Computed values

At the r2SCAN+D3(BJ) level, Cd2S3Zn(100) surface in I-4m2 (8.1 Å thick film) (remark: doubtful: it includes the strain energy of another functional's geometry) shows a specific surface energy of 0.58 J/m2. According to rSCAN, Mg3SSe2 in P3m1 (remark: doubtful: it includes the strain energy of another functional's geometry) has a formation enthalpy of -1.53 eV per atom. According to HSE06 hybrid DFT, half-Heusler PtSbY(110) surface (9.2 Å thick film) has a theoretical smallest direct gap of 0.224 eV. In the lab, bulk PtSbY (F-43m) shows a band gap of 0.16 eV (high-temperature resistivity). At the rev-vdW-DF2 level, a freestanding sheet of Bi3Ge2SbTe8 in Pm (2L) (remark: doubtful) shows a conduction band minimum below the vacuum level of 4.43 eV. According to r2SCAN+rVV10, a freestanding sheet of ordered W0.5Mo0.5O3 in Pmn2_1 (2L) has a hole effective mass m_h* harmonically averaged over directions of 1.157 m₀. According to r2SCAN meta-GGA, NiPtRu2(110) surface in Pmmm (8.7 Å thick film) has a work function Φ of 5.29 eV. At the PBE+D3(BJ) level, ordered Ge0.5Si2Sn0.5C2 in Cm shows a density of states N(E) averaged over approximately E_F ± 0.4 eV of 0.129 states/eV per atom. At the DFT (PBEsol) level, Be4Mg2N3P in Cm shows an energy of mixing ΔE_mix (reference states: MgBe2N2 and MgBe2P2, both in space group P-3m1) of 203.9 meV per atom. At the DFT (PBE) level, a neutral missing selenium atom (site 3 of 4) in a sheet of BiSb3Se4Te2 (supercell size: 20 atoms, reference: pure elements) (remark: doubtful: it includes the strain energy of another functional's geometry) shows a defect formation energy of 1.27 eV. At the rSCAN level, a neutral arsenic-on-manganese antisite defect in As2Mn2Sr in P-3m1 (biaxially strained by -1.6% in the (0001) plane (ordered-cell indices), supercell of 30 atoms) shows a density of states N(E) averaged over approximately E_F ± 0.4 eV of 0.159 states/eV per atom, a spin polarisation of the electronic states near the Fermi level of -31.88 %, a net magnetic moment of the simulation cell (spin only) of 3.609 Bohr magnetons and a largest on-site spin moment of 4.011 Bohr magnetons. According to revTPSS, S substituting for P in Ga2NP in P3m1 (1 in 9) has a density of states N(E) averaged over approximately E_F ± 0.4 eV of 0.059 states/eV per atom. At the DFT (PBE) level, ordered HfSi0.5Ge0.5O4 in Cmmm shows an average volume per atom of 10.9 Å3/atom.